Relaxed structures from a DFT study of vanadium (V, which isn't a vacancy) on Li's site in LiTaO3 (R3c)

They can include metastable forms and reference structures, such as a clean host or a free molecule. Learned potentials proposed many of the starting structures, and made any amorphous part.

A periodic cell (Li37O114Ta38V, charge +2, atomic moments summing to 1.9 μB), relaxed in r2SCAN:
190
Lattice="7.706 10.3812 4.6005 12.8434 -1.483 -4.6005 -5.1374 11.8642 -4.6005" pbc="T T T"
V 7.748 10.391 -9.02
O 8.315 9.018 -7.648
O 6.204 10.532 -7.642
O 8.612 11.642 -7.603
Li 5.135 8.899 -6.901
Li 10.275 8.899 -6.893
Li 7.705 13.359 -6.895
Ta 10.286 5.937 -6.177
Ta 2.56 10.363 -6.174
Ta 10.263 14.848 -6.174
Ta 7.704 10.394 -6.112
O 9.622 7.482 -5.252
O 12.198 2.998 -5.228
O 9.268 4.619 -5.23
O 6.783 5.722 -5.234
O 11.921 5.725 -5.224
O 4.496 7.467 -5.236
O 6.716 9.048 -5.248
O 1.563 9.055 -5.223
O 11.835 9.061 -5.235
O -0.934 10.182 -5.231
O 4.23 10.175 -5.249
O 9.359 10.196 -5.243
O 1.929 11.91 -5.23
O 7.034 11.916 -5.241
O 12.202 11.917 -5.234
O 4.129 13.509 -5.233
O 9.262 13.5 -5.247
O 6.785 14.623 -5.236
O 11.915 14.621 -5.228
O 9.627 16.368 -5.224
O 11.849 17.964 -5.228
Li 10.275 2.986 -4.582
Li 2.566 7.411 -4.574
Li 7.708 7.403 -4.57
Li 12.845 7.415 -4.574
Li 0.011 11.852 -4.583
Li 5.119 11.869 -4.562
Li 10.284 11.877 -4.567
Li 7.703 16.318 -4.573
Li 12.818 16.304 -4.582
Ta 10.203 0.05 -3.921
Ta 7.712 4.45 -3.891
Ta 12.846 4.448 -3.877
Ta -0.008 8.896 -3.875
Ta 5.117 8.894 -3.88
Ta 10.285 8.886 -3.878
Ta 2.56 13.337 -3.892
Ta -2.489 13.391 -3.908
Ta 7.708 13.369 -3.876
Ta 12.836 13.355 -3.89
Ta 15.385 17.709 -3.935
Ta 10.274 17.804 -3.877
O 8.634 -0.198 -2.924
O 5.777 1.532 -2.932
O 10.922 1.524 -2.942
O 3.57 3.129 -2.935
O 8.71 3.12 -2.937
O 13.854 3.119 -2.935
O 6.053 4.24 -2.93
O 11.194 4.235 -2.934
O 3.208 5.985 -2.935
O 8.348 5.978 -2.934
O 13.486 5.976 -2.926
O 0.994 7.578 -2.925
O 6.138 7.58 -2.938
O 11.276 7.568 -2.93
O -1.662 8.693 -2.934
O 3.48 8.695 -2.933
O 8.626 8.691 -2.942
O 13.758 8.688 -2.932
O 0.636 10.435 -2.935
O 5.777 10.431 -2.943
O 10.915 10.429 -2.937
O 16.049 10.43 -2.936
O -1.576 12.023 -2.943
O 3.568 12.028 -2.932
O 8.708 12.029 -2.941
O 13.848 12.025 -2.925
O 0.911 13.143 -2.937
O 6.06 13.143 -2.935
O 11.197 13.143 -2.932
O 16.333 13.139 -2.931
O -1.907 14.879 -2.927
O 3.213 14.882 -2.931
O 8.354 14.888 -2.93
O 13.49 14.886 -2.938
O 1.004 16.476 -2.932
O 6.142 16.473 -2.931
O 11.281 16.478 -2.932
O 16.401 16.487 -2.926
O 3.49 17.59 -2.934
O 8.631 17.594 -2.924
O 13.763 17.601 -2.943
O 10.923 19.341 -2.936
Li 7.694 1.489 -2.263
Li -0.007 5.94 -2.275
Li 5.134 5.938 -2.277
Li 10.272 5.927 -2.281
Li 15.406 5.929 -2.276
Li 2.563 10.383 -2.277
Li 7.704 10.381 -2.281
Li 12.836 10.377 -2.274
Li 0.013 14.837 -2.259
Li 5.142 14.826 -2.272
Li 10.276 14.832 -2.278
Li 15.41 14.822 -2.265
Li 7.718 19.275 -2.278
Ta 0.027 3.003 -1.628
Ta 5.148 2.983 -1.608
Ta 10.275 2.958 -1.591
Ta 2.563 7.409 -1.582
Ta 7.704 7.415 -1.593
Ta 12.849 7.415 -1.581
Ta 17.943 7.419 -1.623
Ta -0.004 11.865 -1.587
Ta 5.137 11.862 -1.59
Ta 10.272 11.864 -1.591
Ta 15.388 11.865 -1.61
Ta 2.579 16.285 -1.613
Ta 7.701 16.322 -1.579
Ta 12.844 16.316 -1.588
Ta 5.161 20.698 -1.639
O 4.12 1.619 -0.652
O 17.093 11.658 -0.654
O 1.904 17.859 -0.65
O 1.671 20.619 -0.656
O 1.821 0.01 -0.625
O 1.656 2.751 -0.645
O 6.774 2.755 -0.63
O 4.487 4.49 -0.628
O 9.625 4.492 -0.634
O 1.554 6.09 -0.633
O 6.695 6.096 -0.634
O 11.838 6.09 -0.632
O 4.209 7.206 -0.628
O 9.351 7.203 -0.632
O 14.495 7.205 -0.631
O 1.921 8.948 -0.634
O 7.062 8.948 -0.641
O 12.201 8.944 -0.624
O 17.336 8.958 -0.647
O 4.13 10.545 -0.631
O 9.269 10.543 -0.64
O 14.417 10.545 -0.621
O 19.632 10.461 -0.611
O 1.644 11.662 -0.633
O 6.785 11.656 -0.64
O 11.92 11.65 -0.632
O 4.5 13.399 -0.631
O 9.633 13.399 -0.632
O 14.777 13.389 -0.63
O 1.566 14.998 -0.63
O 6.705 14.996 -0.62
O 11.844 14.991 -0.631
O 4.209 16.111 -0.624
O 9.352 16.108 -0.629
O 7.06 17.856 -0.633
O 4.132 19.428 -0.642
Li 7.694 4.449 0.014
Li 2.563 4.464 0.023
Li 5.137 8.899 0.007
Li 10.268 8.899 -0.001
Li 15.402 8.888 0.023
Li 2.573 13.35 0.017
Li 7.706 13.342 0.006
Li 12.846 13.339 0.016
Li 5.148 17.789 0.029
Ta 5.133 5.93 0.711
Ta 10.265 5.903 0.689
Ta 2.553 10.389 0.699
Ta 7.703 10.379 0.697
Ta 12.84 10.382 0.714
Ta 5.135 14.829 0.714
Ta 10.291 14.836 0.695
O 3.487 5.721 1.674
O 5.777 7.466 1.672
O 10.923 7.456 1.664
O 3.565 9.06 1.669
O 8.712 9.055 1.654
O 13.852 9.064 1.676
O 6.054 10.176 1.654
O 11.189 10.177 1.685
O 8.349 11.914 1.657
O 6.138 13.501 1.689
O 8.629 14.625 1.676
O 5.771 16.367 1.673
Li 7.706 7.422 2.262
Li 5.124 11.844 2.265
Li 10.265 11.878 2.266

A periodic cell (Li37O114Ta38V, atomic moments summing to 1.9 μB), relaxed in r2SCAN with forces of up to 0.20 eV/Å left:
190
Lattice="7.706 10.3812 4.6005 12.8434 -1.483 -4.6005 -5.1374 11.8642 -4.6005" pbc="T T T"
V 7.712 10.384 -8.844
O 8.409 8.913 -7.494
O 6.084 10.505 -7.501
O 8.628 11.727 -7.489
Li 5.116 8.873 -6.838
Li 10.303 8.889 -6.836
Li 7.697 13.379 -6.838
Ta 10.272 5.93 -6.18
Ta 2.569 10.383 -6.179
Ta 7.706 10.384 -6.166
Ta 10.279 14.826 -6.182
O 12.2 3.007 -5.221
O 9.272 4.606 -5.219
O 6.785 5.728 -5.222
O 11.924 5.721 -5.223
O 4.485 7.459 -5.222
O 9.635 7.459 -5.219
O 6.698 9.041 -5.199
O 1.561 9.06 -5.222
O 11.85 9.053 -5.22
O -0.929 10.178 -5.22
O 4.21 10.175 -5.217
O 9.371 10.18 -5.199
O 1.921 11.915 -5.22
O 7.045 11.929 -5.203
O 12.199 11.912 -5.223
O 4.134 13.508 -5.22
O 9.275 13.514 -5.216
O 6.786 14.636 -5.221
O 11.927 14.626 -5.22
O 9.637 16.366 -5.224
O 11.849 17.963 -5.217
Li 10.277 2.968 -4.566
Li 2.567 7.419 -4.563
Li 7.708 7.413 -4.559
Li 12.842 7.41 -4.564
Li 0.001 11.86 -4.565
Li 5.133 11.864 -4.558
Li 10.276 11.867 -4.559
Li 7.713 16.313 -4.564
Li 12.84 16.313 -4.564
Ta 10.246 0.013 -3.892
Ta 7.707 4.452 -3.881
Ta 12.847 4.452 -3.881
Ta -0.002 8.893 -3.88
Ta 5.152 8.897 -3.886
Ta 10.267 8.911 -3.885
Ta 2.567 13.344 -3.881
Ta 7.697 13.335 -3.884
Ta 12.84 13.349 -3.882
Ta -2.547 13.362 -3.895
Ta 10.269 17.798 -3.88
Ta 15.413 17.767 -3.893
O 8.604 -0.197 -2.924
O 5.78 1.534 -2.919
O 10.923 1.522 -2.919
O 3.573 3.13 -2.921
O 8.709 3.124 -2.923
O 13.85 3.13 -2.921
O 6.058 4.247 -2.923
O 11.196 4.239 -2.926
O 3.215 5.98 -2.922
O 8.352 5.979 -2.922
O 13.488 5.981 -2.923
O 1.001 7.576 -2.921
O 6.135 7.569 -2.91
O 11.28 7.578 -2.918
O -1.649 8.687 -2.923
O 3.49 8.688 -2.92
O 8.63 8.688 -2.915
O 13.764 8.695 -2.921
O 0.639 10.432 -2.926
O 5.776 10.431 -2.917
O 10.927 10.43 -2.913
O 16.051 10.432 -2.926
O -1.579 12.025 -2.92
O 3.568 12.025 -2.92
O 8.71 12.03 -2.915
O 13.842 12.024 -2.921
O 0.916 13.143 -2.926
O 11.196 13.144 -2.922
O 16.332 13.141 -2.918
O 6.054 13.15 -2.911
O -1.907 14.895 -2.927
O 3.213 14.876 -2.921
O 8.346 14.882 -2.921
O 13.49 14.882 -2.925
O 1.004 16.475 -2.917
O 6.138 16.472 -2.919
O 11.281 16.477 -2.923
O 16.418 16.452 -2.924
O 3.491 17.586 -2.922
O 8.627 17.592 -2.922
O 13.77 17.601 -2.921
O 10.914 19.332 -2.924
Li 7.7 1.488 -2.26
Li 0.001 5.936 -2.264
Li 5.137 5.932 -2.26
Li 10.276 5.933 -2.27
Li 15.407 5.932 -2.263
Li 2.568 10.377 -2.271
Li 7.705 10.381 -2.271
Li 12.842 10.381 -2.26
Li 0.004 14.832 -2.262
Li 5.135 14.83 -2.259
Li 10.271 14.831 -2.271
Li 15.409 14.825 -2.261
Li 7.708 19.275 -2.264
Ta 0.016 2.98 -1.598
Ta 5.143 2.974 -1.583
Ta 10.277 2.962 -1.579
Ta 2.576 7.42 -1.584
Ta 7.705 7.417 -1.581
Ta 12.835 7.418 -1.584
Ta 17.961 7.421 -1.596
Ta -0.003 11.864 -1.581
Ta 5.14 11.863 -1.582
Ta 10.274 11.863 -1.582
Ta 15.4 11.866 -1.586
Ta 2.573 16.304 -1.585
Ta 7.707 16.304 -1.583
Ta 12.845 16.315 -1.579
Ta 5.143 20.739 -1.6
O 1.881 0.035 -0.62
O 4.143 1.644 -0.621
O 1.662 2.757 -0.633
O 6.787 2.764 -0.622
O 4.495 4.502 -0.622
O 9.628 4.496 -0.625
O 1.567 6.093 -0.624
O 6.707 6.093 -0.615
O 11.844 6.089 -0.62
O 4.217 7.212 -0.615
O 9.353 7.205 -0.618
O 14.491 7.21 -0.625
O 1.922 8.947 -0.622
O 7.064 8.948 -0.623
O 12.198 8.947 -0.618
O 17.332 8.964 -0.638
O 4.133 10.544 -0.617
O 9.272 10.543 -0.622
O 14.407 10.541 -0.619
O 19.586 10.511 -0.611
O 1.648 11.661 -0.625
O 6.785 11.658 -0.622
O 11.922 11.662 -0.617
O 17.057 11.664 -0.625
O 4.492 13.395 -0.617
O 9.635 13.398 -0.62
O 14.765 13.397 -0.622
O 1.569 14.989 -0.619
O 6.705 14.99 -0.613
O 11.844 14.989 -0.623
O 4.218 16.107 -0.62
O 9.355 16.11 -0.621
O 1.919 17.841 -0.624
O 7.062 17.845 -0.626
O 4.123 19.431 -0.633
O 1.658 20.609 -0.614
Li 7.706 4.449 0.037
Li 2.572 4.454 0.036
Li 5.14 8.902 0.028
Li 10.272 8.898 0.025
Li 15.406 8.896 0.036
Li 2.569 13.348 0.036
Li 7.709 13.345 0.027
Li 12.844 13.347 0.037
Li 5.142 17.792 0.036
Ta 5.139 5.933 0.722
Ta 10.274 5.921 0.71
Ta 2.56 10.386 0.711
Ta 7.705 10.382 0.72
Ta 12.84 10.384 0.721
Ta 5.136 14.827 0.721
Ta 10.282 14.834 0.712
O 3.492 5.735 1.683
O 5.787 7.468 1.684
O 10.921 7.46 1.674
O 3.568 9.06 1.678
O 8.707 9.053 1.67
O 13.838 9.058 1.684
O 6.054 10.18 1.669
O 11.191 10.178 1.683
O 8.356 11.916 1.67
O 6.139 13.502 1.687
O 8.628 14.627 1.677
O 5.786 16.356 1.682
Li 7.72 7.406 2.309
Li 5.119 11.855 2.309
Li 10.274 11.875 2.315

A periodic cell (Li37O114Ta38V, charge +1, atomic moments summing to 2.7 μB), relaxed in r2SCAN:
190
Lattice="7.706 10.3812 4.6005 12.8434 -1.483 -4.6005 -5.1374 11.8642 -4.6005" pbc="T T T"
V 7.707 10.382 -8.973
O 8.367 8.961 -7.561
O 6.146 10.521 -7.561
O 8.606 11.664 -7.561
Li 5.128 8.89 -6.875
Li 10.284 8.893 -6.873
Li 7.704 13.358 -6.875
Ta 10.283 5.932 -6.177
Ta 2.566 10.373 -6.177
Ta 10.27 14.835 -6.177
Ta 7.706 10.381 -6.12
O 12.201 3.012 -5.229
O 9.273 4.612 -5.223
O 6.787 5.724 -5.227
O 11.924 5.727 -5.223
O 4.496 7.466 -5.229
O 9.629 7.471 -5.235
O 6.714 9.045 -5.22
O 1.567 9.057 -5.222
O 11.839 9.059 -5.227
O -0.923 10.175 -5.228
O 4.225 10.173 -5.235
O 9.361 10.19 -5.221
O 1.928 11.911 -5.225
O 7.046 11.91 -5.221
O 12.201 11.915 -5.228
O 4.133 13.507 -5.226
O 9.267 13.501 -5.233
O 6.786 14.621 -5.229
O 11.92 14.622 -5.225
O 9.63 16.362 -5.224
O 11.843 17.958 -5.227
Li 10.278 2.975 -4.574
Li 2.569 7.413 -4.569
Li 7.711 7.403 -4.561
Li 12.845 7.414 -4.57
Li 0.008 11.856 -4.574
Li 5.126 11.865 -4.56
Li 10.283 11.873 -4.56
Li 7.706 16.313 -4.57
Li 12.834 16.309 -4.574
Ta 10.229 0.028 -3.903
Ta 7.711 4.448 -3.885
Ta 12.845 4.447 -3.879
Ta -0.003 8.897 -3.879
Ta 5.125 8.894 -3.874
Ta 10.283 8.889 -3.874
Ta 2.565 13.342 -3.885
Ta -2.522 13.371 -3.903
Ta 7.708 13.358 -3.874
Ta 12.84 13.352 -3.885
Ta 15.409 17.743 -3.903
Ta 10.275 17.798 -3.879
O 8.621 -0.198 -2.925
O 5.78 1.532 -2.927
O 10.923 1.522 -2.93
O 3.572 3.128 -2.928
O 8.711 3.121 -2.928
O 13.851 3.122 -2.928
O 6.057 4.243 -2.926
O 11.195 4.236 -2.928
O 3.213 5.985 -2.929
O 8.35 5.979 -2.928
O 13.488 5.977 -2.926
O 1 7.577 -2.923
O 6.137 7.576 -2.924
O 11.278 7.569 -2.924
O -1.654 8.69 -2.929
O 3.483 8.695 -2.926
O 8.628 8.69 -2.93
O 13.761 8.69 -2.928
O 0.638 10.433 -2.929
O 5.779 10.429 -2.93
O 10.92 10.427 -2.926
O 16.055 10.43 -2.93
O -1.577 12.026 -2.928
O 3.57 12.026 -2.925
O 8.709 12.027 -2.928
O 13.846 12.024 -2.925
O 0.915 13.142 -2.93
O 6.06 13.143 -2.926
O 11.197 13.141 -2.927
O 16.333 13.139 -2.926
O -1.915 14.88 -2.926
O 3.213 14.879 -2.927
O 8.355 14.883 -2.926
O 13.491 14.883 -2.93
O 1.004 16.475 -2.925
O 6.143 16.472 -2.927
O 11.283 16.477 -2.926
O 16.411 16.464 -2.924
O 3.49 17.589 -2.929
O 8.629 17.592 -2.925
O 13.77 17.599 -2.929
O 10.92 19.334 -2.93
Li 7.698 1.486 -2.263
Li -0.002 5.939 -2.271
Li 5.136 5.934 -2.269
Li 10.274 5.926 -2.272
Li 15.406 5.926 -2.271
Li 2.564 10.383 -2.272
Li 7.705 10.38 -2.269
Li 12.84 10.378 -2.269
Li 0.007 14.833 -2.263
Li 5.14 14.828 -2.269
Li 10.278 14.831 -2.272
Li 15.411 14.821 -2.263
Li 7.712 19.276 -2.271
Ta 0.02 2.991 -1.61
Ta 5.146 2.977 -1.595
Ta 10.275 2.96 -1.584
Ta 2.566 7.411 -1.58
Ta 7.706 7.414 -1.583
Ta 12.848 7.412 -1.58
Ta 17.949 7.418 -1.609
Ta -0.004 11.865 -1.584
Ta 5.138 11.863 -1.583
Ta 10.275 11.863 -1.583
Ta 15.398 11.865 -1.595
Ta 2.575 16.299 -1.595
Ta 7.706 16.317 -1.58
Ta 12.847 16.315 -1.584
Ta 5.151 20.732 -1.61
O 1.904 0.038 -0.64
O 4.137 1.636 -0.63
O 1.659 2.761 -0.638
O 6.783 2.759 -0.627
O 4.492 4.496 -0.626
O 9.631 4.493 -0.628
O 1.563 6.09 -0.626
O 6.701 6.093 -0.625
O 11.842 6.089 -0.627
O 4.213 7.208 -0.624
O 9.354 7.204 -0.627
O 14.495 7.206 -0.627
O 1.923 8.948 -0.629
O 7.065 8.947 -0.63
O 12.203 8.944 -0.625
O 17.331 8.955 -0.638
O 4.132 10.543 -0.625
O 9.271 10.542 -0.628
O 14.413 10.541 -0.624
O 19.567 10.528 -0.639
O 1.645 11.661 -0.628
O 6.785 11.656 -0.629
O 11.924 11.654 -0.627
O 17.066 11.663 -0.631
O 4.497 13.398 -0.627
O 9.635 13.398 -0.627
O 14.77 13.394 -0.628
O 1.568 14.992 -0.626
O 6.705 14.994 -0.623
O 11.845 14.991 -0.626
O 4.216 16.109 -0.626
O 9.357 16.109 -0.629
O 1.918 17.847 -0.631
O 7.063 17.849 -0.628
O 4.131 19.43 -0.636
O 1.65 20.58 -0.64
Li 7.704 4.449 0.026
Li 2.569 4.457 0.03
Li 5.139 8.899 0.017
Li 10.274 8.897 0.017
Li 15.405 8.892 0.03
Li 2.572 13.348 0.026
Li 7.707 13.345 0.017
Li 12.845 13.343 0.026
Li 5.146 17.791 0.03
Ta 5.135 5.93 0.717
Ta 10.273 5.919 0.707
Ta 2.558 10.387 0.707
Ta 7.705 10.381 0.714
Ta 12.844 10.38 0.717
Ta 5.136 14.832 0.717
Ta 10.285 14.835 0.707
O 3.488 5.723 1.676
O 5.778 7.466 1.674
O 10.925 7.459 1.668
O 3.564 9.056 1.67
O 8.71 9.054 1.667
O 13.849 9.059 1.678
O 6.054 10.176 1.665
O 11.195 10.171 1.675
O 8.354 11.916 1.665
O 6.143 13.509 1.676
O 8.628 14.632 1.669
O 5.78 16.365 1.676
Li 7.71 7.415 2.293
Li 5.134 11.86 2.294
Li 10.272 11.868 2.293

A periodic cell (Li37O114Ta38V, charge +3, atomic moments summing to 0.9 μB), relaxed in r2SCAN with forces of up to 0.10 eV/Å left:
190
Lattice="7.706 10.3812 4.6005 12.8434 -1.483 -4.6005 -5.1374 11.8642 -4.6005" pbc="T T T"
V 7.712 10.457 -9.031
O 8.291 9.047 -7.68
O 8.594 11.596 -7.662
O 6.197 10.54 -7.647
Li 5.126 8.907 -6.907
Li 10.272 8.902 -6.9
Li 7.709 13.356 -6.899
Ta 10.288 5.937 -6.188
Ta 2.548 10.354 -6.176
Ta 10.262 14.846 -6.185
Ta 7.695 10.379 -6.112
O 9.621 7.478 -5.259
O 6.71 9.035 -5.258
O 4.227 10.17 -5.264
O 9.36 10.189 -5.266
O 7.036 11.913 -5.26
O 9.259 13.493 -5.265
O 6.79 14.616 -5.255
O 12.199 2.968 -5.229
O 9.264 4.615 -5.244
O 6.784 5.718 -5.247
O 11.921 5.713 -5.239
O 4.492 7.467 -5.249
O 1.557 9.049 -5.231
O 11.831 9.057 -5.249
O -0.945 10.188 -5.233
O 1.926 11.906 -5.233
O 12.208 11.913 -5.242
O 4.125 13.509 -5.246
O 11.917 14.613 -5.24
O 9.635 16.364 -5.232
O 11.871 17.974 -5.228
Li 10.286 2.983 -4.61
Li 2.559 7.411 -4.578
Li 7.71 7.397 -4.563
Li 12.847 7.41 -4.582
Li 0.024 11.837 -4.599
Li 5.116 11.867 -4.565
Li 10.285 11.875 -4.573
Li 7.705 16.317 -4.582
Li 12.809 16.298 -4.608
Ta 15.397 17.709 -3.959
Ta 10.156 0.047 -3.916
Ta 7.724 4.445 -3.903
Ta 12.845 4.439 -3.888
Ta -0.014 8.899 -3.883
Ta 5.112 8.892 -3.887
Ta 10.287 8.882 -3.89
Ta 2.558 13.333 -3.899
Ta -2.455 13.39 -3.944
Ta 7.71 13.366 -3.89
Ta 12.838 13.359 -3.9
Ta 10.277 17.804 -3.887
O 10.932 1.512 -2.959
O 13.861 3.112 -2.95
O 11.191 4.227 -2.951
O 3.215 5.988 -2.95
O 6.14 7.579 -2.951
O 8.628 8.687 -2.952
O 5.775 10.429 -2.957
O 10.915 10.429 -2.954
O 16.049 10.428 -2.95
O -1.578 12.015 -2.956
O 8.713 12.03 -2.954
O 6.06 13.138 -2.951
O 13.496 14.889 -2.952
O 13.765 17.611 -2.952
O 10.918 19.351 -2.951
O 8.615 -0.178 -2.915
O 5.774 1.53 -2.945
O 3.569 3.132 -2.95
O 8.712 3.113 -2.949
O 6.055 4.239 -2.938
O 8.348 5.973 -2.944
O 13.483 5.964 -2.936
O 0.995 7.585 -2.933
O 11.279 7.566 -2.942
O -1.666 8.691 -2.943
O 3.479 8.694 -2.939
O 13.76 8.682 -2.942
O 0.637 10.434 -2.948
O 3.567 12.027 -2.943
O 13.854 12.026 -2.931
O 0.91 13.143 -2.945
O 11.202 13.144 -2.941
O 16.341 13.134 -2.937
O -1.914 14.86 -2.93
O 3.209 14.881 -2.935
O 8.354 14.884 -2.943
O 1.005 16.478 -2.94
O 6.147 16.471 -2.942
O 11.288 16.478 -2.949
O 16.394 16.502 -2.93
O 3.493 17.586 -2.946
O 8.638 17.592 -2.932
Li 10.276 5.925 -2.301
Li 15.397 5.928 -2.292
Li -0.006 5.989 -2.292
Li 5.145 5.955 -2.282
Li 2.562 10.382 -2.291
Li 7.705 10.382 -2.292
Li 12.826 10.374 -2.289
Li 0.021 14.84 -2.253
Li 5.15 14.813 -2.287
Li 10.275 14.836 -2.32
Li 15.413 14.812 -2.267
Li 7.722 19.259 -2.295
Li 7.675 1.503 -2.247
Ta 0.091 3.068 -1.712
Ta 5.163 20.687 -1.665
Ta 10.282 2.946 -1.607
Ta 5.155 2.999 -1.63
Ta 2.564 7.405 -1.589
Ta 7.705 7.417 -1.603
Ta 12.849 7.412 -1.592
Ta 17.938 7.426 -1.645
Ta -0.01 11.863 -1.599
Ta 5.139 11.86 -1.603
Ta 10.274 11.861 -1.604
Ta 15.384 11.858 -1.624
Ta 2.587 16.285 -1.626
Ta 7.699 16.321 -1.589
Ta 12.867 16.343 -1.619
O 4.114 1.603 -0.681
O 1.657 2.746 -0.654
O 1.549 6.082 -0.653
O 14.501 7.194 -0.65
O 7.06 8.947 -0.652
O 9.272 10.54 -0.655
O 17.114 11.641 -0.678
O 6.789 11.654 -0.661
O 1.903 17.887 -0.676
O 1.75 -0.006 -0.617
O 6.771 2.748 -0.645
O 4.487 4.483 -0.629
O 9.63 4.482 -0.643
O 6.688 6.097 -0.646
O 11.841 6.088 -0.64
O 4.208 7.206 -0.631
O 9.35 7.196 -0.643
O 1.923 8.939 -0.634
O 12.202 8.936 -0.629
O 17.342 8.96 -0.643
O 19.71 10.35 -0.605
O 4.128 10.544 -0.642
O 14.423 10.54 -0.627
O 11.924 11.641 -0.646
O 1.641 11.656 -0.641
O 4.508 13.399 -0.641
O 9.639 13.399 -0.642
O 14.786 13.384 -0.64
O 1.565 15.007 -0.64
O 6.712 14.993 -0.624
O 11.859 14.992 -0.648
O 4.207 16.11 -0.626
O 9.356 16.109 -0.644
O 7.06 17.856 -0.645
O 4.132 19.431 -0.644
O 1.71 20.721 -0.637
Li 7.716 13.325 -0.081
Li 7.687 4.449 -0.008
Li 2.563 4.481 0.02
Li 5.142 8.908 -0.028
Li 10.257 8.896 -0.043
Li 15.377 8.865 0.003
Li 12.864 13.32 -0.014
Li 2.579 13.352 -0.005
Li 5.162 17.782 0.016
Ta 10.35 14.851 0.64
Ta 5.138 5.932 0.707
Ta 10.265 5.889 0.668
Ta 2.547 10.393 0.68
Ta 7.705 10.379 0.685
Ta 12.84 10.379 0.706
Ta 5.139 14.823 0.708
O 8.712 9.054 1.637
O 6.055 10.184 1.64
O 8.356 11.923 1.634
O 3.487 5.715 1.663
O 5.791 7.465 1.682
O 10.916 7.45 1.661
O 3.575 9.07 1.674
O 13.851 9.058 1.667
O 11.189 10.184 1.689
O 6.137 13.489 1.698
O 8.642 14.655 1.662
O 5.769 16.369 1.66
Li 7.719 7.404 2.218
Li 5.096 11.856 2.207
Li 10.289 11.883 2.206
